Computed values

- orthorhombic In6AsSb5 (Pmmm): LDA density of states N(E) averaged over approximately E_F ± 0.4 eV 0.529 states/eV per atom
- La4RhAu2In (R-3m), at 1.5 GPa: r2SCAN volume per atom 26.1 Å3/atom
- Y3PdAg2 (P4/mmm): PET-OMat-S (machine-learned potential) Voigt–Reuss–Hill shear modulus 20.21 GPa, polycrystalline Young's modulus (Hill) 55.21 GPa, elastic stiffness constant C11 83.03 GPa, elastic stiffness constant C12 58.11 GPa, elastic stiffness constant C13 62.58 GPa, elastic stiffness constant C33 87.28 GPa
- C22H4F8O2 (P-1), at 6 GPa: rVV10 frequency of the lowest Γ-point optical mode (negative values denote imaginary frequencies) 61.61 cm^-1
- monoclinic AsAl3N3Sb (Cm): MACE-MPA-0 (machine-learned potential) frequency of the lowest Γ-point optical mode (negative values denote imaginary frequencies) 61.17 cm^-1
- cubic HgCl2 (Fm-3m): PET-MAD-S 1.6 (machine-learned potential) (remark: doubtful: it includes the strain energy of another functional's geometry) formation energy per atom -0.56 eV atom⁻¹; vs measured: HgCl2 (Pnma): formation enthalpy = -224 kJ/mol (298 K)
- hexagonal SnO2 (P6_222): r2SCAN calculated direct band gap 2.672 eV; vs measured: SnO2 (rutile, P42/mnm): band gap = 3.6 eV (direct, low temperature)
- BaNiGe2 (Cmcm), on the lattice of CaNiGe2: r2SCAN mean nearest-neighbour distance 2.552 Å, mean distance between the barium site and the 15 closest atoms 3.212 Å
- monoclinic La2Mn2CGe2 (C2/m): TM (remark: doubtful: the average over energy may be far from the value at the Fermi level itself, and can even change the other way) density of states N(E) averaged over approximately E_F ± 0.2 eV 0.911 states/eV per atom
- monoclinic Sc3InN4 (C2/c), +3% (001) biaxial strain: r2SCAN electron effective mass m* 0.44 m₀
- trigonal NiRh2Al3 (P-3m1): PBEsol volume per atom 12.8 Å3/atom
- cubic CaSiO3 perovskite (Pm-3m): CHGNet 0.3.0+D3(BJ) (machine-learned potential) volume per atom 9.1 Å3/atom; vs measured: CaSiO3 (P-1): volume = 12.56 Å³/atom (diffraction)